Simulation summary

Compound, Space group, System, Functional, Remark, Result, expt.
tetragonal terbium iridium germanide TbIr2Ge2, P4/nmm, -, PBEsol, -, V/N 17 A^3/atom, -
monoclinic RuP4, -, "(010) surface plane, 11.6 Å film", PBEsol, -, IP 5.2 eV, -
trigonal hafnium platinum selenide HfPt4Se10, P-3m1, "neutral hafnium-on-platinum antisite (site 1 of 2), 45-atom cell", r2SCAN+D3(BJ), -, average outward displacement of the defect's nearest neighbors 0.162 Å; max. displacement of host atoms 0.215 Å, -
tetragonal calcium zinc silicide CaZn4Si3, P4/mmm, "neutral zinc vacancy, 32-atom cell, from the pure elements", r2SCAN, -, E_form 0.4 eV, -
triclinic Re2S3Te, P-1, "sulfur-site chlorine (site 2 of 3), 1 in 18", r2SCAN+rVV10, -, net spin magnetisation per cell 1 Bohr magnetons; maximum spin magnetic moment on a single atom 0.547 Bohr magnetons, -
triclinic Ge7S3Se2Te2, P1, "tellurium-site arsenic (site 2 of 2), 1 in 4", r2SCAN, doubtful: it includes the strain energy of another functional's geometry, substitutional energy 0.4 eV, -
Cd5Hg2ZnS8, Cm, "neutral Zn-on-Hg antisite (site 2 of 2), 48-atom cell", PBEsol, -, computed maximum gap around the Fermi energy 0.780 eV; computed HOMO-LUMO gap 0.780 eV, -
Al5As4Sb, Cm, "neutral As vacancy (site 4 of 4), 50-atom cell", r2SCAN+D4, -, net spin magnetisation per cell 1 Bohr magnetons; maximum spin magnetic moment on a single atom 0.132 Bohr magnetons, -
monoclinic In4AlAs3Sb2, Cm, "(010) surface plane, 8.7 Å film", vdW-DF2, -, computed Eg^dir 0.768 eV, -
tetragonal intermetallic Ca2NiZn7, P-4m2, "neutral zinc vacancy (site 1 of 5), 30-atom cell", r2SCAN, -, average outward displacement of the defect's nearest neighbors -0.581 Å; max. displacement of host atoms 0.679 Å, -
triclinic GaAl2As2Sb, P1, -, HSE06, -, computed maximum gap around the Fermi energy 0.817 eV; computed HOMO-LUMO gap 0.817 eV, -
orthorhombic intermetallic CaRhZn, Pnma, "(010) surface plane, 13.1 Å film", vdW-DF3-opt1, doubtful: it includes the strain energy of another functional's geometry, surface energy γ 1.2 J/m^2, -
tetragonal intermetallic Sc2Ag3, I4/mmm, "(110) surface plane, 9.8 Å film", OFR2, -, vacuum work function 3.9 eV, -
monoclinic In2GaP2As, Cm, "(010) surface plane, 6.1 Å film", SCAN+rVV10, -, IP 5.3 eV, -
CsH2N, -, "(110) film, about 10 Å thick (on the ordered crystal's own axes), with Li for the outermost H", optB88-vdW, -, electron affinity (EA) 0.6 eV, -
orthorhombic In3GaN2As2, Cmm2, "neutral arsenic-on-nitrogen antisite, 32-atom cell", r2SCAN, -, average outward displacement of the defect's nearest neighbors 0.382 Å; max. displacement of host atoms 0.417 Å, -
tetragonal intermetallic TaRhNiZn, I-4m2, "(100) surface plane, 5.8 Å film", HISS, -, computed Eg 0.0 eV, -
monoclinic SrAuSbTe3, P2_1/m, "(010) surface plane, 4.4 Å film", HSE06, -, computed Eg 1.4 eV, -
tetragonal magnesium cerium silicide MgCe2Si2, P4/mbm, -, PBEsol, -, density of states N(E) averaged over approximately EF ± 0.4 eV 3.265 states/eV per atom; maximum spin magnetic moment on a single atom 0.499 Bohr magnetons, "ordered moment 1.4 μB (for Ce, at 2 K, by neutron diffraction, on a single crystal)"
rhombohedral hafnium zinc nitride Hf2ZnN, R-3m, "(11-20) surface plane, 6.4 Å film", PBEsol, -, density of states N(E) averaged over approximately EF ± 0.2 eV 0.679 states/eV per atom, -
triclinic ZnMnSiO5, P-1, "neutral oxygen vacancy (site 5 of 5), 32-atom cell", r2SCAN, not the ground state, average outward displacement of the defect's nearest neighbors -0.116 Å; max. displacement of host atoms 1.600 Å, -
Mn3ZnC2, P63/mmc, -, r2SCAN, -, density of states N(E) averaged over approximately EF ± 0.4 eV 0.421 states/eV per atom; spin polarisation near the Fermi level -27.54 %; maximum spin magnetic moment on a single atom 2.712 Bohr magnetons, -
monoclinic palladium tin selenide PdSnSe3, P2_1/m, "2D form, 1 layer", r2SCAN+D3(BJ), -, average distance from each atom to its closest neighbor 2.579 Å; thickness excluding van der Waals radii 6.359 Å; length of lattice vector a 3.813 Å; b-axis length 6.558 Å, -
monoclinic intermetallic Y2IrNi, P2_1/m, -, r2SCAN, -, V/N 21 A^3/atom, -